First-principles data

At the GGA-PBEsol level, NbCu₅ (Cmmm) (remark: without LO-TO splitting) shows an ω_max(Γ) of 255 1/cm.
According to HSEsol, V₄WRu (Cmmm) (remark: without LO-TO splitting) has an ω_max(Γ) of 362 1/cm.
At the MACE-MPA-0 (machine-learned potential) level, BeMg₄Se₃Te₂ (Imm2) (remark: without LO-TO splitting) shows an ω_max(Γ) of 463 1/cm.
According to GGA-PBEsol, InGaBSb₃ (Cc) (remark: without LO-TO splitting) has an ω_max(Γ) of 530 1/cm.
At the GGA-PBEsol level, FeRu₃Ga₁₂ (Amm2) ((001) plane strained biaxially by +3.6%) (remark: without LO-TO splitting) shows an ω_max(Γ) of 341 1/cm.
According to DFT-LDA, HfIrGa (F4̄3m) (remark: without LO-TO splitting) has an ω_max(Γ) of 168 1/cm.
At the GGA-PBEsol level, SiSe₂ (I4̄2d) (remark: without LO-TO splitting) shows an ω_max(Γ) of 444 1/cm. When SiSe2 (bulk chain structure of edge-sharing tetrahedra, Ibam) is measured, the highest zone-centre phonon is 515 cm⁻¹ (Raman).
According to rigid-ion Morse (force field), Ba2MgO3 (P-3m1) (remark: without LO-TO splitting) has an ω_max(Γ) of 518 1/cm.
According to PET-OMat-S (machine-learned potential), ZrNi2Zn3 (P6/mmm) (remark: without LO-TO splitting) has an ω_max(Γ) of 332 1/cm.
At the AM05 level, CaCuAs (P6₃/mmc) (remark: without LO-TO splitting) shows an ω_max(Γ) of 254 1/cm.
At the rev-vdW-DF2 level, IrTeI (P3m1) (remark: without LO-TO splitting) shows an ω_max(Γ) of 194 1/cm.
At the HSE06 hybrid DFT level, BAl₃P₃As (Pm) (remark: without LO-TO splitting) shows an ω_max(Γ) of 637 1/cm.
According to r2SCAN meta-GGA, Cu2CdSnSeTe3 (Cm) (-3% uniaxial strain along [010]) (remark: without LO-TO splitting) has an ω_max(Γ) of 204 1/cm.
At the GGA-PBEsol level, Sc₃ZnN (P6₃/m) (remark: without LO-TO splitting) shows an ω_max(Γ) of 705 1/cm.
At the r2SCAN meta-GGA level, Li₂BeSnSe₄ (I4̄) (remark: without LO-TO splitting) shows an ω_max(Γ) of 464 1/cm.
At the GGA-PBEsol level, rocksalt InTe ((111) plane strained biaxially by -1.2%) (remark: without LO-TO splitting) shows an ω_max(Γ) of 93 1/cm.
According to r2SCAN meta-GGA, HfMoSn2S8 (C2/m) (+1.5% biaxial strain in the (010) plane) (remark: without LO-TO splitting) has an ω_max(Γ) of 336 1/cm.
According to PET-OMAD-S (machine-learned potential), Mg₅Y (Cmmm) (+1.2% [001]/[100] shear strain) (remark: without LO-TO splitting) has an ω_max(Γ) of 232 1/cm.
At the PET-OMAD-S (machine-learned potential) level, TaMoIr₂ (Cmmm) (remark: without LO-TO splitting) shows an ω_max(Γ) of 214 1/cm.
According to r2SCAN meta-GGA, BaMgZnGa₂ (I4̄m2) (uniaxial strain ∥ [110]: +2%) (remark: without LO-TO splitting) has an ω_max(Γ) of 227 1/cm.
At the r2SCAN meta-GGA level, MnNi₃Ga₂ (P3̄m1) (+1.5% equibiaxial strain in (0001), other strain components zero) (remark: without LO-TO splitting) shows an ω_max(Γ) of 259 1/cm.
At the r2SCAN meta-GGA level, BaPdO₃ (P6₃22) (remark: without LO-TO splitting) shows an ω_max(Γ) of 612 1/cm.
According to r2SCAN meta-GGA, BaCrNiAs₂ (I4̄m2) (at 8 GPa) (remark: doubtful; without LO-TO splitting) has an ω_max(Γ) of 320 1/cm.
At the PET-OMat-S (machine-learned potential) level, Ti₃Zn₂Ga (P4/mmm) ((001) plane strained biaxially by -0.75%) (remark: without LO-TO splitting) shows an ω_max(Γ) of 250 1/cm.
At the DFT-LDA level, AlSiTe3 (C2/m) (remark: without LO-TO splitting) shows an ω_max(Γ) of 501 1/cm.
According to GFN1-xTB (tight binding), B₅N₄As (I4̄m2) (remark: without LO-TO splitting) has an ω_max(Γ) of 1062 1/cm.
At the r2SCAN meta-GGA level, CoFe7 (Fm-3m) (remark: doubtful; without LO-TO splitting) shows an ω_max(Γ) of 337 1/cm.
At the GGA-PBEsol level, BeO (P4₂/mnm) (uniaxial strain ∥ [100]: +4.5%) (remark: without LO-TO splitting) shows an ω_max(Γ) of 958 1/cm. In the lab, unstrained BeO (bromellite, P63mc) shows a highest zone-centre phonon of 1097 cm⁻¹ (Raman).
According to MACE-MPA-0 (machine-learned potential), CoPt4Ni (P4/mmm) (+2.25% uniaxial strain along [100], other dimensions held) (remark: without LO-TO splitting) has an ω_max(Γ) of 217 1/cm.
At the WC level, AgH (P6₃/mmc) (remark: without LO-TO splitting) shows an ω_max(Γ) of 1030 1/cm.
According to GGA-PBEsol, vacancy-ordered double perovskite Rb₂SnCl₆ (Fm3̄m) (remark: without LO-TO splitting) has an ω_max(Γ) of 300 1/cm. Experimentally, it has a highest zone-centre phonon of 318.2 cm⁻¹ (single crystal, 295 K, Raman).
According to r2SCAN+D3(BJ), SiHF₃ (Cmc2₁) (at 1.5 GPa) (remark: without LO-TO splitting) has an ω_max(Γ) of 2421 1/cm.